Calculated properties

| formula | space group | functional | result | experimental value |
|---|---|---|---|---|
| monoclinic Na3NiO4 (sodium nickel oxide) | P2/c, No. 13 | r²SCAN+U | density 3.60 g/cm³; energy above competing phases 99 meV/atom | - |
| monoclinic SrBr2 (strontium bromide) | P21/m, No. 11 | DFT-r2SCAN | volume 34.8 Å³/atom | SrBr2 (P4/n): volume 32.22 Å³/atom (diffraction) |
| orthorhombic intermetallic CeCoAl4 | Pmma, No. 51 | DFT-r2SCAN | density 4.85 g/cm³; cohesive energy 4.33 eV/atom; states at Fermi level 0.35 per eV per atom | - |
| rhombohedral Ce2Rh3Si (cerium rhodium silicide) | R-3m, No. 166 | DFT-r2SCAN | largest atomic moment 0.44 μB; magnetisation 0.00 T; size of the spin polarisation at Fermi level 0.0 %; lead of parallel spins over the best other order -2 meV per magnetic atom | - |
| tetragonal K2CaSnTe4 (potassium calcium tin telluride) | I-42m, No. 121 | r²SCAN+rVV10 | calculated band gap 1.31 eV | - |
| monoclinic Ag2GeTe3 | Cc, No. 9 | r²SCAN+rVV10 | density 6.09 g/cm³; energy above competing phases 13 meV/atom; cohesive energy 3.04 eV/atom | - |
| YCrO4 | I41/amd | DFT-r2SCAN | largest atomic moment 0.80 μB; magnetisation 0.15 T; size of the spin polarisation at Fermi level 100 %; lead of parallel spins over the best other order 16 meV per magnetic atom | - |
| rhombohedral Rb2SrCr2O8 (rubidium strontium chromium oxide) | R-3m, No. 166 | DFT-r2SCAN | net magnetic moment 0.00 μB/atom | - |
| tetragonal intermetallic Ta2W | I4/mmm, No. 139 | DFT-r2SCAN | volume 17.2 Å³/atom | - |
| Na2Li3CuO4 | C2/m | DFT-r2SCAN | formation energy -1.54 eV/atom | - |
| orthorhombic VO2 (vanadium oxide) | Pmn21, No. 31 | PBE+U | volume 10.1 Å³/atom | VO2 (P21/c): volume 9.79 Å³/atom (diffraction) |
| hexagonal RuB (ruthenium boride) | P63/mmc, No. 194 | DFT-r2SCAN | formation energy -0.29 eV/atom | - |
| tetragonal TlFe4S4 (thallium iron sulfide) | I4/mmm, No. 139 | r²SCAN+rVV10 | density 5.56 g/cm³; energy above competing phases 51 meV/atom; cohesive energy 4.27 eV/atom; states at Fermi level 0.59 per eV per atom | - |
| trigonal Li2Ba2Ir2O9 (lithium barium iridium oxide) | P-3m1, No. 164 | DFT-r2SCAN | net magnetic moment 0.00 μB/atom | - |
| rhombohedral MgFe(CO3)2 | R-3, No. 148 | r²SCAN+U | formation energy -1.96 eV/atom | - |
| BaCa2Br6 | P-31m | DFT-PBE | volume 42.1 Å³/atom | - |